DFT results

| compound | symmetry | case | lab value | method | remark | result |
|---|---|---|---|---|---|---|
| ordered Rb0.5K0.5O | Aem2 | 1:1 superlattice | - | GGA-PBEsol | - | B0 34 GPa |
| Hf2CoNi | Amm2 | - | - | GGA-PBEsol | - | E_form -0.49 eV/atom |
| Hf2Ti2PdCu | Cmm2 | 2:2 superlattice | - | r²SCAN | - | atomic volume 17.3 Å³ per atom |
| Ni2CuSn | Amm2 | - | - | SOGGA | doubtful: it includes the strain energy of another functional's geometry | E_form -0.20 eV/atom |
| D03 Fe3Al | - | - | formation enthalpy -78 kJ/mol, or -0.202 eV/atom (assessed experimental data) | HSE | doubtful: it includes the strain energy of another functional's geometry | E_form -0.03 eV/atom |
| HfRuSi | P-6m2 | - | - | GGA-PBEsol | - | Debye temperature derived from elastic moduli 331.7 K |
| ScHf2As | Cmcm | - | - | LDA | - | density of states within about 0.4 eV of the Fermi energy 0.826 states/eV per atom |
| CVMo | P3m1 | 1:1 superlattice | - | AM05 | - | atomic volume 11.4 Å³ per atom |